Simulation summary

[SevenNet-l3i5+D3(BJ) (machine-learned potential)] rhombohedral Zn3AlGaO6 [No. 160]: bulk modulus = 165 GPa
[DFT (PBE)] trigonal LaScAl2O6 [No. 164]: formation energy = -3.07 eV per atom
[PBE+D3] trigonal InAl2Sb3 [No. 156], +1% uniaxial strain along [0001]: energy relative to the unstrained cell = 0.838 meV/atom, uniaxial stress, positive in tension = 0.846 GPa
[PET-OMat-S (machine-learned potential)] hexagonal Ta2Nb2CrWN6 [No. 174]: formation energy = -0.77 eV per atom
[PET-OMat-S (machine-learned potential)] tetragonal CdBe4Se5 [No. 119] (remark: without LO-TO splitting): highest zone-center phonon frequency = 568 cm⁻¹
[DFT (PBE)] orthorhombic W2MoSi6 [No. 21], +2.25% shear strain between [100] and [001]: energy relative to the unstrained cell = 3.013 meV/atom, shear stress = 3.157 GPa
[DFT (PBE)] Cs2PdC2 [P-3m1], at 2 GPa: lattice constant a = 5.536 Å, lattice constant c = 5.277 Å, density = 4.699 g/cm³, mean distance to the nearest neighbour = 2.206 Å, shortest distance from Pd to its first shell of neighbours = 2.006 Å, longest distance from Pd to its first shell of neighbours = 2.006 Å [measured: Cs2PdC2 (P-3m1) at ambient pressure: a = 5.624 Å (X-ray powder diffraction)]
[GLLB-SC] antifluorite Mg2Ge, at 3 GPa: theoretical smallest direct gap = 1.926 eV [measured: Mg2Ge (fluorite, Fm-3m) at ambient pressure: smallest direct gap = 1.6 eV (Γ15 to Γ1 transition, from optical spectra)]
[SevenNet-l3i5 (machine-learned potential)] rhombohedral Ba2CdB6O12 [No. 148], +3% shear strain between [1-100] and [0001]: energy relative to the unstrained cell = 0.359 meV/atom, shear stress = 0.302 GPa
[DFT (PBEsol)] tetragonal SrBaNb2O6 [No. 123]: density of states within about 0.2 eV of the Fermi level = 0.240 states/eV per atom
[HSE06@PBE] rhombohedral Li7NbO6 [No. 146], -2% biaxial strain in the (0001) plane: theoretical smallest direct gap = 6.146 eV
[DFT (PBEsol)] rhombohedral AgYO2 [No. 166] (remark: doubtful: the cell is unstable against strain in DFT): elastic constant C11 = 240.8 GPa, elastic constant C12 = 105.5 GPa, elastic constant C13 = 80.69 GPa, elastic constant C33 = 125.1 GPa, elastic constant C44 = 2.83 GPa
[DFT (PBEsol)] BaSrTi2O6 [I4mm], -2% biaxial strain in the (100) plane: lattice constant c = 7.805 Å, density = 5.775 g/cm³, mean distance to the nearest neighbour = 2.103 Å, shortest distance from Ti to its first shell of neighbours = 1.934 Å, longest distance from Ti to its first shell of neighbours = 1.969 Å, strain normal to the (100) plane = 1.189 %
[DFT (PBEsol)] tetragonal La8O8STe3 [No. 123] (remark: doubtful): hole mass (harmonic mean over directions) = 0.549 m_e
[DFT-LDA] B2 FeCo: density of states within about 0.2 eV of the Fermi level = 0.827 states/eV per atom, mean Fermi velocity = 3.466 10⁵ m/s, spin polarisation near the Fermi level = -61.26 %, largest spin moment on one atom = 2.712 μB [measured: ordered moment = 2.9 μB (for Fe)]
[DFT (PBEsol)] rhombohedral ZnSiO3 [No. 155], +2% biaxial strain in the (0001) plane: lattice constant a = 5.015 Å, lattice constant c = 12.64 Å, density = 5.119 g/cm³, mean distance to the nearest neighbour = 1.853 Å, shortest distance from O to its first shell of neighbours = 1.804 Å, longest distance from O to its first shell of neighbours = 1.970 Å [measured: unstrained ZnSiO3 (ilmenite, R-3): density = 5.253 g/cm³ (X-ray density, powder X-ray diffraction)]